Calculated properties

IrPdGeSi (space group Pm), biaxial ε∥ = -1.2%, (100) plane
functional: revPBE
D(E) averaged from about 0.2 eV below to about 0.2 eV above EF: 0.212 states/eV per atom

bcc ruthenium
functional: DFT (LDA)
D(E) averaged from about 0.2 eV below to about 0.2 eV above EF: 1.980 states/eV per atom
average electron speed at the Fermi level: 3.636 10⁵ m/s

SrRuO3 (space group I4/mcm), +1.6% biaxial strain in the (001) plane
functional: DFT-PBEsol
D(E) averaged from about 0.2 eV below to about 0.2 eV above EF: 0.636 states/eV per atom
spin polarization near the Fermi level: -19.11 %
highest spin magnetic moment among all atomic sites: 0.766 μ_B
E_strained − E_unstrained: 5.711 meV/atom
mean biaxial stress (tension positive): 4.412 GPa
experimental value: unstrained SrRuO3 (Pnma): ordered moment = 1.4 μB (for Ru, neutron powder diffraction)

AuInSe2 (space group I4/mcm), on the lattice of TlInSe2
functional: DFT-PBEsol
remark: doubtful
D(E) averaged from about 0.2 eV below to about 0.2 eV above EF: 0.228 states/eV per atom

face-centered cubic platinum
functional: DFT-PBEsol
D(E) averaged from about 0.2 eV below to about 0.2 eV above EF: 1.768 states/eV per atom
average electron speed at the Fermi level: 4.291 10⁵ m/s
VRH shear modulus G: 69.67 GPa
E_Hill: 193.2 GPa
elastic modulus C11: 350.4 GPa
elastic modulus C12: 250.3 GPa
experimental value: shear modulus = 61 GPa (fcc, commercial purity), Young's modulus = 168 GPa (293 K), C11 = 346.7 GPa (single crystal, 300 K), C12 = 251 GPa (fcc)

MgCrPBr (space group Pmm2), +3% shear strain between [010] and [001]
functional: revPBE
D(E) averaged from about 0.2 eV below to about 0.2 eV above EF: 0.405 states/eV per atom
average electron speed at the Fermi level: 2.757 10⁵ m/s
spin polarization near the Fermi level: 100 %
highest spin magnetic moment among all atomic sites: 3.334 μ_B

1T-titanium diselenide (space group P3̄m1), biaxial ε∥ = +0.8%, (0001) plane
functional: rev-vdW-DF2
D(E) averaged from about 0.2 eV below to about 0.2 eV above EF: 0.304 states/eV per atom
average electron speed at the Fermi level: 3.694 10⁵ m/s
E_strained − E_unstrained: 0.863 meV/atom
mean biaxial stress (tension positive): 1.024 GPa

BaHg (space group Pm-3m), +2% biaxial strain in the (001) plane
functional: DFT-PBE
D(E) averaged from about 0.2 eV below to about 0.2 eV above EF: 0.743 states/eV per atom
average electron speed at the Fermi level: 6.209 10⁵ m/s
mean biaxial stress (tension positive): 0.902 GPa

TaNbCN (space group R3m)
functional: DFT-PBE
D(E) averaged from about 0.2 eV below to about 0.2 eV above EF: 0.304 states/eV per atom
average electron speed at the Fermi level: 7.740 10⁵ m/s

L10 iron palladium (space group P4/mmm)
functional: DFT-PBEsol
D(E) averaged from about 0.2 eV below to about 0.2 eV above EF: 0.635 states/eV per atom
average electron speed at the Fermi level: 4.758 10⁵ m/s
spin polarization near the Fermi level: -56.69 %
highest spin magnetic moment among all atomic sites: 2.866 μ_B
experimental value: ordered moment = 3.01 μB (for Fe, extrapolated from room temperature to 0 K, by neutron diffraction)

Ta₄ZrCN₄ (space group R3m), P = 7.5 GPa
functional: DFT (LDA)
D(E) averaged from about 0.2 eV below to about 0.2 eV above EF: 0.394 states/eV per atom

cobalt nickel silicide CoNi₂Si (space group Fm3̄m)
functional: DFT-PBE
D(E) averaged from about 0.2 eV below to about 0.2 eV above EF: 1.231 states/eV per atom
average electron speed at the Fermi level: 2.201 10⁵ m/s
spin polarization near the Fermi level: -53.56 %
highest spin magnetic moment among all atomic sites: 1.119 μ_B

Ir2Cu (space group I4/mcm), on the lattice of Al2Cu
functional: revPBE
D(E) averaged from about 0.2 eV below to about 0.2 eV above EF: 1.676 states/eV per atom

barium monogermanide (space group Cmcm)
functional: DFT-PBE
D(E) averaged from about 0.2 eV below to about 0.2 eV above EF: 0.335 states/eV per atom

CaPd2Ge2 (space group I4/mmm)
functional: DFT-PBEsol
D(E) averaged from about 0.2 eV below to about 0.2 eV above EF: 0.514 states/eV per atom
Drude plasma energy ħω_p averaged over directions: 5.372 eV
ωp (basal plane): 5.213 eV
c-axis unscreened plasma energy: 5.677 eV
product of resistivity and electron mean free path, averaged over directions: 11.00 10⁻¹⁶ Ω m²
resistivity–mean free path product in the basal plane: 10.71 10⁻¹⁶ Ω m²

Si₃C₂ (space group Imm2), P = 20 GPa
functional: LAK
D(E) averaged from about 0.2 eV below to about 0.2 eV above EF: 0.153 states/eV per atom

titanium platinum nickel silicide TiPt₂NiSi₄ (space group Pm), uniaxial strain ε = +2% along [010]
functional: DFT-r2SCAN
D(E) averaged from about 0.2 eV below to about 0.2 eV above EF: 0.498 states/eV per atom

TaNbN2 (space group Imm2)
functional: DFT-PBE
remark: doubtful
D(E) averaged from about 0.2 eV below to about 0.2 eV above EF: 0.063 states/eV per atom

hafnium zirconium titanium nitride Hf₂ZrTiN₄ (space group Cmmm), P = 2 GPa
functional: DFT-PBEsol
D(E) averaged from about 0.2 eV below to about 0.2 eV above EF: 0.347 states/eV per atom

Ti5WC3 (space group Cm)
functional: PW91
D(E) averaged from about 0.2 eV below to about 0.2 eV above EF: 0.622 states/eV per atom

HfTi3Si2Ge2 (space group Pm), -2.25% biaxial strain in the (001) plane, other dimensions held
functional: DFT-PBE
D(E) averaged from about 0.2 eV below to about 0.2 eV above EF: 0.305 states/eV per atom

magnesium ruthenium phosphide MgRuP₂ (space group R3m)
functional: DFT-r2SCAN
remark: doubtful: the average over energy may be far from the value at the Fermi level itself, and can even change the other way
D(E) averaged from about 0.2 eV below to about 0.2 eV above EF: 0.793 states/eV per atom

CoNiAu2Sn4 (space group P2/m), +2% biaxial strain in the (100) plane
functional: DFT (LDA)
D(E) averaged from about 0.2 eV below to about 0.2 eV above EF: 0.521 states/eV per atom

ordered HgS₀.₅Se₀.₅ (space group Amm2)
functional: r2SCAN+rVV10
D(E) averaged from about 0.2 eV below to about 0.2 eV above EF: 0.326 states/eV per atom
average electron speed at the Fermi level: 6.430 10⁵ m/s

CdGeBi2 (space group P-4m2)
functional: DFT-PBEsol
D(E) averaged from about 0.2 eV below to about 0.2 eV above EF: 0.521 states/eV per atom

indium monotelluride (space group Fm3̄m), biaxial ε∥ = +1%, (001) plane
functional: DFT-PBE
D(E) averaged from about 0.2 eV below to about 0.2 eV above EF: 0.512 states/eV per atom
E_strained − E_unstrained: 1.275 meV/atom
mean biaxial stress (tension positive): 0.653 GPa

A15 Ta₃Sn
functional: LAK
D(E) averaged from about 0.2 eV below to about 0.2 eV above EF: 1.029 states/eV per atom

InGa2AlSe6 (space group R3), +0.8% biaxial strain in the (0001) plane
functional: DFT-PBE
remark: doubtful
D(E) averaged from about 0.2 eV below to about 0.2 eV above EF: 0.014 states/eV per atom

GaAl3S4 (space group I-42m)
functional: DFT-r2SCAN
D(E) averaged from about 0.2 eV below to about 0.2 eV above EF: 0.052 states/eV per atom

intermetallic AuHg (space group P6₃/mmc), fixed AuSn cell
functional: DFT-PBEsol
D(E) averaged from about 0.2 eV below to about 0.2 eV above EF: 0.243 states/eV per atom
average electron speed at the Fermi level: 11.47 10⁵ m/s

inverse perovskite Sc₃AlN, fixed Sc₃InN cell
functional: DFT-PBEsol
D(E) averaged from about 0.2 eV below to about 0.2 eV above EF: 0.451 states/eV per atom

tantalum ditelluride (space group R3̄m), uniaxial strain ε = -3% along [112̄0]
functional: PBE+D3(BJ)
D(E) averaged from about 0.2 eV below to about 0.2 eV above EF: 0.670 states/eV per atom
average electron speed at the Fermi level: 4.822 10⁵ m/s
E_strained − E_unstrained: 6.683 meV/atom
uniaxial normal stress (compression negative): -2.880 GPa